CdPbBr2I2 (#12), neutral Pb vacancy, 36-atom cell, μi = μi(pure element)
functional: DFT (r2SCAN)
remark: doubtful: it includes the strain energy of another functional's geometry
formation energy: 4.16 eV

Re2Hf13Te10 (#1), closely spaced impurity pair
functional: hybrid DFT (HSE06)
density of states within about 0.4 eV of the Fermi level: 0.314 states/eV per atom

zinc blende GaSb
functional: hybrid DFT (HSE06)
calculated widest gap near the Fermi level: 0.762 eV
calculated gap between filled and empty levels: 0.762 eV
experimental value: band gap 0.7 eV (zincblende, 300 K)

pyrite-type PbO2, Rh atom occupying a Pb lattice site, 1 out of 8
functional: OFR2
remark: doubtful: the moment doesn't fit the electron count, so bands are partly filled on this k-mesh
net spin moment of the cell: 1.451 μB
largest spin moment on one atom: 0.737 μB

CuAu2 (#62)
functional: hybrid DFT (HSE06)
remark: doubtful: it includes the strain energy of another functional's geometry
formation energy: -0.05 eV/atom

ZrICl (C2/m), sheet, 2 layers
functional: HSE06+D3
ionization potential: 4.52 eV

In2Zr9Sc (#123), neutral Sc-on-In antisite defect, cell size N_atoms = 24
functional: DFT (r2SCAN)
mean outward shift of the defect site's first shell of neighbours: 0.008 Å
largest shift of a host atom: 0.045 Å

Nb5Ta7Li4O32 (#1)
functional: DFT (PBEsol)
bulk modulus: 111 GPa

Zr3Si2 (#127)
functional: vdW-DF
calculated band gap: 0.00 eV

PdZrSrTe3 (#11), Sn atom occupying a Pd lattice site, 1 out of 4
functional: DFT (PBEsol)
calculated gap between filled and empty levels: 0.000 eV

Ti15Te10Br2 (#2), two widely spaced dopants
functional: hybrid DFT (HSE06)
remark: doubtful: it includes the strain energy of another functional's geometry
interaction energy of the pair (negative for attraction): -0.051 eV

ZrSnS3Se (Cm), sheet, 1 layer
functional: rVV10
cleavage energy: 0.35 J/m2